Simulation summary

Compound	Symmetry	System	Theory	Remark	Result	experimental value
Zr₂S	P6₃/mmc, #194	[0001] axis strained by +1.5%, remaining dimensions unchanged	OFR2	-	DOS within ~0.2 eV of EF 0.463 states/eV per atom; elastic strain energy 3.636 meV per atom; σ (uniaxial, tension positive) 3.873 GPa	-
K5AgO2Te	P4/mmm	-	AK13	doubtful	harmonic mean of the directional hole effective masses 3.372 m_e	-
CdLiRbO₂	C2/m, #12	+2% isotropic strain within the (001) plane	DFT (PBEsol)	-	static εr 10.0	-
AgScSe₂	R3m, #160	-	MACE-MPA-0 (machine-learned potential)	-	volume per atom 24.5 Å3/atom	-
ordered Cd₀.₂₅Hg₀.₇₅Se₀.₂₅Te₀.₇₅	Amm2, #38	-	DFT-LDA	-	formation energy -0.21 eV atom⁻¹	-
ordered CaOBr₀.₂₅Cl₀.₇₅	Cm, #8	-	r²SCAN+D3(BJ)	-	volume per atom 19.8 Å3/atom	-
4H-SiC	P63mc	at 2.5 GPa	DFT (r2SCAN)	-	single-crystal elastic constant C33 593.3 GPa; single-crystal elastic constant C44 174.6 GPa; Poisson's ratio from the Hill-averaged bulk and shear moduli 0.163; longitudinal wave velocity of the polycrystalline aggregate 12.53 km s⁻¹; transverse wave speed cT in a polycrystalline solid 7.950 km s⁻¹; Debye temperature from elastic wave velocities 1200 K	SiC (4H, P63mc) at ambient pressure: C33 553 GPa (300 K), C44 163 GPa (300 K), Poisson's ratio 0.14, longitudinal speed of sound 13.5 km/s, Debye temperature 1300 K (300 K); SiC (phase not stated) at ambient pressure: transverse speed of sound 7.5 km/s (ceramic, 298 K, hot-pressed)
rock-salt HfC	-	uniaxial strain ε = +1.5% along [110]	DFT (r2SCAN)	-	calculated energy band gap 0.00 eV	-
NiAgRu₂	P4mm, #99	-	DFT (r2SCAN)	-	ρ 11.13 g cm⁻³; mean NN distance 2.603 angstrom; lattice parameter along the a axis 2.701 angstrom; unit-cell parameter c 7.538 angstrom; mean Ag-site bond distance (CN = 12) 2.767 angstrom	-
ordered AlSe₀.₅S₀.₅	P2/m, #10	-	SCAN+rVV10	-	calculated energy band gap 1.48 eV	-
AlB₂P₂Sb	P3m1, #156	-	sX-LDA	-	calculated energy band gap 0.69 eV	-
Sr2LaNbO6	R-3	-	hybrid DFT (HSE06)	-	calculated energy band gap 4.82 eV	-
HOF	P2₁2₁2₁, #19	-	DD-RSH-CAM	-	calculated direct band gap 12.10 eV	-
HfZrO4	Pc	-	DFT (PBEsol)	-	static εr 19.4	Hf0.5Zr0.5O2 (alloy): static permittivity 61 (10 nm film, 1 kHz, zero bias, oxygen-deficient (0.1 s ozone dose), mixed orthorhombic/tetragonal, small-signal capacitance)
ZnZr₄C₂Sb	P-6m2, #187	-	DFT (PBEsol)	-	volume per atom 17.0 Å3/atom	-
AlMgSc	Imma, #74	-	DFT (PBEsol)	-	bulk resistivity at room temperature 25.4 μΩ-cm	-
YLu3Co4C4	I-42m	-	BEEF-vdW	-	DOS within ~0.4 eV of EF 0.644 states/eV per atom; spin polarization near the Fermi level -27.83 %; largest on-site spin moment 0.501 μ_B; enthalpy of mixing ΔH_mix from the P42/mmc end members YCoC and LuCoC 1.063 meV per atom	-
AgKTe	P6₃/mmc, #194	-	WC	-	formation energy -0.61 eV atom⁻¹	-
InK₂H₅	P4/mmm, #123	-	DFT (r2SCAN)	-	lowest Γ-point phonon frequency excluding acoustic modes (imaginary reported as negative) 71.45 cm⁻¹; mean clamped-ion dielectric constant 3.159; mean long-wavelength refractive index 1.777	-
Zn5SSe2Te2	R3m	-	DFT (r2SCAN)	doubtful	c-axis component of the lattice thermal conductivity tensor at 300 K 6.651 W m-1 K-1	-
VLiN₂	I-42d, #122	-	DFT-LDA	-	mean clamped-ion dielectric constant 9.667; mean long-wavelength refractive index 3.109; ne − no 0.484	-
C40 VSi₂	P6₄22, #181	-	DFT-LDA	-	volume per atom 12.3 Å3/atom	volume 12.82 Å³/atom (diffraction)
HfSSe	P3m1, #156	-2% isotropic strain within the (0001) plane	r²SCAN+D3(BJ)	-	εzz (z normal to the (0001) plane) 0.829 %	-
VNb₂HfC₄	P4/mmm, #123	-	DFT (PBEsol)	-	volume per atom 10.8 Å3/atom	-
Zn₂AuCaGe	I4mm, #107	-	PET-OMat-S (machine-learned potential)	-	Hill shear modulus 22.38 GPa; E_Hill 60.39 GPa; single-crystal elastic constant C11 88.65 GPa; single-crystal elastic constant C12 42.60 GPa; single-crystal elastic constant C13 60.79 GPa; single-crystal elastic constant C33 107.3 GPa	-
AgCu2AsSe4	I-42m	-	DFT (r2SCAN)	-	ρ 5.707 g cm⁻³; mean NN distance 2.430 angstrom; lattice parameter along the a axis 5.804 angstrom; unit-cell parameter c 10.81 angstrom; mean As-site bond distance (CN = 4) 2.413 angstrom	-
Cd₃Nb	Pm-3m, #221	-	MACE-MPA-0 (machine-learned potential)	-	formation energy 0.15 eV atom⁻¹	-
Ga₄InCuS₈	P-42m, #111	-	DFT (PBEsol)	-	formation energy -0.65 eV atom⁻¹	-
AlGa₂In₃P₆	C222, #21	-	GW (G0W0 from r²SCAN)	-	calculated direct band gap 2.065 eV	-
In5AsSb4	R3m	-	DFT (PBEsol)	-	volume per atom 33.3 Å3/atom	-
CaAgRbH₄	I4mm, #107	-	BLYP	-	electron band mass 1.19 m_e	-
Fe₂BaPAs	I4mm, #107	uniaxial strain ε = -1.5% along [100]	r²SCAN+rVV10	-	volume per atom 18.2 Å3/atom	-